Simulation summary

According to DFT-PBEsol, CuCoW₂ (Pmm2) has a computed electronic band gap of 0.00 eV.

According to HISS+SOC, In₂AuAgZr₈ (C2/m) (+3% (001) biaxial strain, out-of-plane dimension fixed) (remark: doubtful) has an E_strained − E_unstrained of 24.44 meV atom⁻¹.

According to mBEEF, CoIr (Fddd) has a magnetic moment of 0.86 μB/atom.

According to HSE12s, Si₅C₂Ge₃ (R3m) has a near-Fermi-level density of states (DOS, window half-width ≈ 0.2 eV) of 0.077 states/eV per atom.

At the DFT (LDA) level, wurtzite-stannite Cu₂MgSiSe₄ (uniaxial strain ∥ [010]: -2.4%) (remark: doubtful: the cell isn't fully relaxed) shows an E_strained − E_unstrained of 2.794 meV atom⁻¹ and a uniaxial stress (+ tensile, − compressive) of -1.693 GPa.

Experimentally, MgSiO3 (R-3) has a highest zone-centre phonon of 802 cm⁻¹ (powder, 293 K, Raman spectroscopy). At the DFT-r2SCAN level, MgSiO3 (C2/m) (remark: without LO-TO splitting) shows an ω_max(Γ) of 1050 cm^-1.

At the vdW-DF2 level, HfLuSbO₆ (P312) shows a computed direct band gap of 2.522 eV.

At the DFT-PBEsol level, Sc₄CS₂ (Cmmm) shows a K_0 of 92 GPa.

According to DFT-PBEsol, Al₂Ru (I4/mmm) (remark: doubtful: it relaxed to a cell whose proportions differ from the given one's by over 8%) has a volume per atom of 13.7 A^3/atom.

According to MACE-MPA-0 (machine-learned potential), LiRbBr₂ (Immm) (uniaxial strain ∥ [100]: -0.75%) has an E_strained − E_unstrained of 0.133 meV atom⁻¹ and a uniaxial stress (+ tensile, − compressive) of -0.171 GPa.

According to AM05+SOC, PdSrTe (P-6m2) has a volume per atom of 26.1 A^3/atom.

At the DFT-PBEsol level, BaSiTe₃ (C2/m) shows a volume per atom of 34.3 A^3/atom.

According to DFT-r2SCAN, MgSnSe₂ (P6₃mc) (remark: doubtful: it includes the strain energy of another functional's geometry) has an E_form of -0.85 eV per atom.

At the OFR2 level, Ti₃HfC₂As₂ (P3m1) shows a near-Fermi-level density of states (DOS, window half-width ≈ 0.2 eV) of 0.659 states/eV per atom.

At the DFT-r2SCAN level, Y2LaCu (P4mm) shows a ρλ perpendicular to the c-axis of 10.37 10⁻¹⁶ Ω m² and a c-axis resistivity–mean free path product of 24.79 10⁻¹⁶ Ω m².

At the optB88-vdW level, Cs₂AsOF₅ (I4mm) (remark: doubtful: it includes the strain energy of another functional's geometry) shows an E_form of -2.50 eV per atom.

At the DFT-HSE06 level, Ga4AsSb3 (Pmm2) shows a volume per atom of 27.3 A^3/atom.

According to r2SCAN+rVV10, CaBi2S4 (R-3m) has an E_form of -1.06 eV per atom.

At the DFT-PBEsol level, MgP₂ (I4₁22) (lattice fixed to that of MgAs₂) shows a computed direct band gap of 0.958 eV.

Measurements on ZnS (cubic, F-43m) at ambient pressure find a thermal conductivity of 0.27 W/(cm K), or 27 W/(m K) (300 K). Measurements on ZnS (phase not stated) at ambient pressure find a thermal conductivity of 27 W/(m K) (grade ZnS(m)). Measurements on ZnS (wurtzite, P63mc) at ambient pressure find a thermal conductivity of 27 W/(m K) (in the basal plane). According to PET-OMat-S (machine-learned potential), hexagonal ZnS (under an applied pressure of 4 GPa) has a lattice thermal conductivity at 300 K, averaged over x, y and z of 39.94 W/(m K), a lattice thermal conductivity perpendicular to the c axis at 300 K of 39.73 W/(m K), a c-axis component of the lattice thermal conductivity tensor at 300 K of 40.35 W/(m K) and a lattice thermal conductivity (κ_xx + κ_yy + κ_zz)/3 at 300 K with one isotope per element of 46.06 W/(m K).

According to DFT-r2SCAN, WTiSi (P4/nmm) has a lowest zone-center optical phonon frequency (negative if imaginary) of 134.5 cm^-1.

According to DFT-r2SCAN, Co₂CeP₂ (I4/mmm) (remark: doubtful) has a lowest zone-center optical phonon frequency (negative if imaginary) of 152.4 cm^-1.

At the HISS level, B₄P₂NSb (P-4m2) (remark: doubtful) shows a computed direct band gap of 0.662 eV.

According to PET-OMAD-S (machine-learned potential), Al₂GaInSb₂As₂ (Cm) has a volume per atom of 27.0 A^3/atom.